Task: estimate the GGA-PBE result for TaNCl$_{2}$ (space group Imm2).
Answer: cell volume per atom 24.8 Å3/atom

Task: estimate the r²SCAN+rVV10 result for CaNi3 (space group R-3m).
Answer: cell volume per atom 14.0 Å3/atom

Q: What does r²SCAN+U give for MnSeO$_{3}$ (space group Cc)?
A: The net magnetic moment μ is 0.00 μB/atom.

Task: estimate the r²SCAN+U result for MoIBr$_{2}$ (space group Cmcm).
Answer: largest atomic magnetic moment 2.30 μ_B, J$_{s}$ 0.00 T and energy change from FM to the most stable non-FM ordering -98 meV per magnetic atom

When SrHBr (P4/nmm) is measured, the volume is 21.99 Å³/atom (diffraction).
Q: What does r²SCAN give for SrHBr (space group P4/nmm)?
A: The cell volume per atom is 21.8 Å3/atom.

Task: estimate the GGA-PBE result for Na$_{3}$CO$_{2}$I$_{3}$ (space group R$\bar{3}$c).
Answer: ρ 2.44 g/cm3, ΔE vs. competing phases 45 meV per atom and atomization energy per atom 3.62 eV per atom

Q: What does r²SCAN give for CoRuO$_{4}$ (cobalt ruthenium oxide) (space group Cmmm)?
A: The ρ is 6.55 g/cm3, the ΔE vs. competing phases is -13 meV per atom, the atomization energy per atom is 4.92 eV per atom and the N(E$_{F}$) is 0.17 per eV per atom.

Task: estimate the r²SCAN result for LiYbO2 (space group I41/amd).
Answer: cell volume per atom 12.0 Å3/atom